Calculated properties

DFT (r2SCAN) run on MgCd5S5Se (P31m) finished: directionally averaged hole effective mass (harmonic mean) = 0.473 m_e, isotropic shear modulus μ (Hill approximation) = 17.07 GPa, Hill-averaged Young's modulus = 46.65 GPa, elastic stiffness coefficient c11 = 82.15 GPa, elastic stiffness coefficient c12 = 49.37 GPa
DFT (PBEsol) run on In3Ga2P3As2 (Imm2) (remark: doubtful: it includes the strain energy of another functional's geometry) finished: E_f = -0.2 eV per atom
DFT (r2SCAN) run on zinc tetraphosphide (P4_12_12) finished: cell length a = 5.013 Å, c-axis lattice parameter = 14.51 Å, crystallographic density Dx = 3.447 g/cm³, mean distance to the closest neighbouring atom = 2.244 Å [experiment: a = 5.015, c = 14.54 Å]
DFT (PBEsol) run on ordered ZnS0.5Se0.5 (R3m), at a pressure of 2 GPa finished: volume per atom = 20 Å³/atom
PET-OMat-S (machine-learned potential) run on Hg3Sb (Pmmm), at a pressure of 2 GPa finished: volume per atom = 26 Å³/atom
DFT (PBEsol) run on WNb (R-3m) finished: electronic density of states near the Fermi level (within about 0.2 eV) = 1.127 states/eV per atom, structural energy difference relative to the Cmmm form = 482.7 meV/atom
HSE06@PBE run on PbH2GeO4 (I-42d) finished: calculated smallest valence-to-conduction band gap at the same k-point = 5.342 eV
DFT (r2SCAN) run on AgK2SbBr6 (Fm-3m) finished: electron effective mass = 0.28 m_e
rev-vdW-DF2 run on In2Al2N3As (P3m1) finished: calculated band gap Eg = 0.0 eV
DFT (PBEsol) run on α-quartz silicon(IV) oxide, (0001)-plane biaxial strain: -1% (remark: without LO-TO splitting) finished: highest Γ-point phonon frequency = 1138 cm⁻¹ [experiment: unstrained SiO2 (P3221): highest zone-centre phonon = 1157 cm⁻¹ (1.5 K, infrared reflectivity fit)]
PET-OMat-S (machine-learned potential) run on Re2Co4TlGa (R-3m) (remark: not the ground state) finished: volume per atom = 14 Å³/atom
HSE06@PBE run on HfMgSi2O7 (C2) finished: calculated band gap Eg = 6.7 eV